Computed values

Compound	Symmetry	Case	Theory	Remark	Result	measured
Sn2SSe	Amm2	sheet, 1 layer	r2SCAN+rVV10	-	conduction-band effective mass 0.14 m_e	-
Ni2CuSn	Ama2	(100) surface, 8.5 Å film	DFT-PBEsol	-	WF 4.8 eV	-
beta-cristobalite silica	I-42d, tetragonal	N substitutional on O, 1 out of 16	PBEsol+D3(BJ)	-	theoretical largest energy gap near the Fermi level 4.182 eV; theoretical energy gap between occupied and unoccupied states 0.661 eV	undoped SiO2 (phase not stated): band gap = 9.0 eV (indirect)
tetragonal scheelite bismuth vanadate	I4₁/a, tetragonal	(001)-oriented surface, 11.8 Å thick layer	DFT-HSE06	-	theoretical direct gap Eg,dir 3.491 eV	-
zinc-blende cadmium telluride	F-43m, cubic	(110)-oriented surface, 11.5 Å thick layer	DFT-PBE	-	electron affinity χ 3.8 eV	CdTe (cubic, F-43m): electron affinity = 4.28 eV
zircon (ZrSiO₄)	-	(110)-oriented surface, 7.0 Å thick layer	HSE06@PBE	-	electron affinity χ 2.8 eV	-
Bi1 Sb1 Te3	-	neutral Bi-on-Sb antisite defect in a sheet, pure-element reservoirs, 20-atom supercell	DFT-PBEsol	-	E_form -0.2 eV	-
F6 Ti1 Tl2	P-3m1, trigonal	-	DFT-PBE	-	elastic modulus C44 4.45 GPa; Poisson's ratio (Voigt–Reuss–Hill average) 0.380; longitudinal acoustic velocity (polycrystalline average) 2.318 km s⁻¹; transverse elastic wave velocity in the polycrystal 1.020 km s⁻¹; ΘD (elastic) 132.4 K	-
C1 N2 Ta3	R32, rhombohedral	-	rVV10	-	D(E) averaged from about 0.4 eV below to about 0.4 eV above EF 0.446 states/eV per atom; highest phonon frequency at q = 0 for the cell used in the calculation 610.6 cm⁻¹	-
Rb4SeS	P4/mmm	-	optB88-vdW	-	mixing energy relative to Rb₂Se and Rb₂S in the Fm-3m structure 3.050 meV atom⁻¹	-
rhombohedral tungsten disulfide	-	ultrathin sheet, number of layers: 4	PBE+D3(BJ)	-	mean nearest-neighbour distance 2.409 Å; thickness d from the bottommost to the topmost atom 21.34 Å; average interlayer spacing 6.062 Å	-
β-germanium nitride	P6₃/m, hexagonal	(0001)-oriented surface, 4.7 Å thick layer	DFT-HSE06	-	theoretical Eg 1.3 eV	-
C1 N2 V2 Zr1	P3m1, trigonal	(11-20)-oriented surface, 9.1 Å thick layer	DFT-PBE	-	WF 3.4 eV	-
cubic cesium cadmium bromide	-	-	DFT-PBEsol	-	cell length a 5.484 Å; mass density 4.883 g cm⁻³; mean nearest-neighbour distance 2.969 Å; average nearest-neighbor distance around Cs (CN = 12) 3.878 Å	a = 5.33 Å (diffraction); CsCdBr3 (hexagonal, P63/mmc): density = 4.77 g/cm³
C5 Hf1 Nb2 Ta2	Imm2, orthorhombic	(010)-oriented surface, 6.7 Å thick layer	PET-OMAD-S (machine-learned potential)	-	specific surface energy 1.7 J m-2	-
alpha-SnS	Pnma	-	PET-OMat-S (machine-learned potential)	-	E_form -0.5 eV/atom	formation enthalpy = -110 kJ/mol (298 K, thermochemical tables)
WCoAl	P3112	(0001) surface, 6.4 Å film	DFT (LDA)	-	theoretical Eg 0.0 eV	-
Al1 Ga1 N3 Y1	P2₁, monoclinic	(100)-oriented surface, 15.3 Å thick layer	DFT-PBE	-	mean nearest-neighbour distance 1.953 Å; z_max − z_min of the slab's atomic positions 13.75 Å; minimum atomic pair distance r_min 1.819 Å	-
rhombohedral indium oxide	-	-	DFT-PBEsol	-	E_form -1.6 eV/atom	formation enthalpy = -925.92 kJ/mol (α, 298 K)
Cu1 Mg1 Sn1	F-43m, cubic	(110)-oriented surface, 10.9 Å thick layer	DFT (LDA)	doubtful	D(E) averaged from about 0.2 eV below to about 0.2 eV above EF 0.335 states/eV per atom	-
ordered NbAs₀.₅P₀.₅	Imm2, orthorhombic	(010)-oriented surface, 3.4 Å thick layer	PET-OMat-S (machine-learned potential)	-	specific surface energy 1.8 J m-2	-
α-aluminum	-	Ag substitutional, 1 out of 27	DFT-PBE	-	D(E) averaged from about 0.4 eV below to about 0.4 eV above EF 0.372 states/eV per atom	-
C1 Ge1 Si4	Cm, monoclinic	(010)-oriented surface, 3.6 Å thick layer	DFT-PBE	-	specific surface energy 0.9 J m-2	-
4H-germanium carbide	-	N substitutional on C (site 2 of 2), -2% equibiaxial strain parallel to (0001), N doping level 25%	DFT-PBEsol	-	cell length a 3.157 Å; c-axis lattice parameter 10.68 Å; avg. dopant–NN distance (4 neighbors) 1.974 Å; per-atom volume change ΔV/V0 0.652 %	-